Calculated properties

[r2SCAN+D3(BJ)] SrCO3 in Imm2: cell volume per atom = 13.6 Å³/atom [measured: SrCO3 (Pnma): volume = 12.76 Å³/atom (diffraction)]